Computed values

| Formula | Symmetry | Case | Theory | Remark | Result | lab value |
|---|---|---|---|---|---|---|
| ordered In0.5Al0.5N | R3m, rhombohedral | (10-10) biaxial strain, ε = +1.6% | PET-OMat-S (machine-learned potential) | - | cell volume per atom 13.5 Å³/atom | - |
| ScAuAg | I4mm, tetragonal | - | PET-OMat-S (machine-learned potential) | - | wavenumber of the lowest-lying optical phonon at the Brillouin zone centre (negative if imaginary) 103.4 cm⁻¹ | - |
| BiTlF6 | R-3 | - | hybrid DFT (HSE06) | - | cell volume per atom 21.0 Å³/atom | - |
| Ga2Al4N3As3 | Cm, monoclinic | +0.8% uniaxial strain parallel to [100] | DFT (PBEsol) | - | longest center-to-vertex distance in the N coordination polyhedron 2.146 Å; avg. transverse strain εT -0.246 % | - |
| TiRh4 | I4/m, tetragonal | - | PET-MAD-S 1.6 (machine-learned potential) | - | K0 211 GPa | - |
| K2SnH6 | Fm-3m, cubic | - | MACE-MPA-0 (machine-learned potential) | - | E_f -0.03 eV/atom | - |
| SrZrAs2O8 | C2/m, monoclinic | - | TM | doubtful | me* 0.97 m_e | - |
| Au2ZnSb | R3m | - | DFT (PBEsol) | without LO-TO splitting | highest Γ-point phonon frequency 164 cm⁻¹ | - |
| Ag3AsSe4 | P-43m, cubic | -2.4% (111) biaxial strain, out-of-plane dimension fixed | MGGAC | doubtful | density of states N(E) averaged over approximately EF ± 0.2 eV 0.297 states/eV per atom | - |
| TiZrSnS6 | Cm, monoclinic | +1.6% (001) biaxial strain, out-of-plane dimension fixed | MACE-MPA-0+D3(BJ) (machine-learned potential) | - | strain energy Es 4.118 meV per atom; mean in-plane stress (negative in compression) 1.868 GPa | - |
| Ca2AgGa | Fm-3m, cubic | - | hybrid DFT (HSE06) | - | cell volume per atom 25.5 Å³/atom | - |
| black P | Cmce, orthorhombic | - | HSE06+D3(BJ) | - | wavenumber of the lowest-lying optical phonon at the Brillouin zone centre (negative if imaginary) 70.94 cm⁻¹ | - |
| RbSnInF6 | P1, triclinic | - | GAM | - | me* 1.02 m_e | - |
| CaTiO3 | R-3 | - | DFT (PBEsol) | - | cell volume per atom 11.9 Å³/atom | CaTiO3 (Pnma): volume 11.17 Å³/atom (298 K, diffraction) |
| SrCa3Bi6 | C2 | - | DFT (r2SCAN) | - | density of states N(E) averaged over approximately EF ± 0.4 eV 0.391 states/eV per atom; shear modulus (VRH average) 15.98 GPa; Young's modulus (Voigt–Reuss–Hill average) 42.30 GPa; ω_max(Γ) of the simulation cell 167.8 cm⁻¹; excess enthalpy over a mechanical mixture of Immm Ca2Bi3 and Immm Sr2Bi3 4.439 meV per atom; Poisson's ratio (Voigt–Reuss–Hill average) 0.324 | - |
| Be5MgS4Te2 | P3m1, trigonal | - | hybrid DFT (HSE06) | - | me* 0.59 m_e | - |
| TiSiP2 | Pm, monoclinic | using the ZrSiP2 cell parameters | PBEsol+DMFT | - | largest screened d-shell local moment in the paramagnetic phase 0.032 μB; largest instantaneous d-shell moment m_inst 1.579 μB | - |
| Na2LiTlI4 | Cmmm, orthorhombic | - | DFT (LDA) | doubtful: the cell and its end members may not have kept one structure | excess enthalpy over a mechanical mixture of Cmmm Na3TlI4 and Cmmm Li3TlI4 -11.60 meV per atom | - |
| Ni2Ga2Al | P-3m1, trigonal | (0001) biaxial strain, ε = -1% | hybrid DFT (HSE06) | - | density of states N(E) averaged over approximately EF ± 0.2 eV 0.207 states/eV per atom; strain energy Es 2.676 meV per atom; mean in-plane stress (negative in compression) -3.251 GPa | - |
| CN | Pnnm, orthorhombic | (010) biaxial strain, ε = -0.5% | DFT (PBEsol) | - | theoretical minimum direct energy gap 4.627 eV | - |
| B5N4As | Imm2, orthorhombic | - | r2SCAN+rVV10 | - | density of states N(E) averaged over approximately EF ± 0.2 eV 0.016 states/eV per atom | - |
| Ta5Zr | Cmmm, orthorhombic | - | rev-vdW-DF2 | - | density of states N(E) averaged over approximately EF ± 0.2 eV 1.528 states/eV per atom | - |
| ordered Sc0.625Ga0.375N | P4mm, tetragonal | - | DD-RSH-CAM | - | theoretical minimum direct energy gap 1.697 eV | - |
| ordered BiTe0.5S0.5 | R3m, rhombohedral | - | PET-OMat-S (machine-learned potential) | - | wavenumber of the lowest-lying optical phonon at the Brillouin zone centre (negative if imaginary) -31.15 cm⁻¹ | - |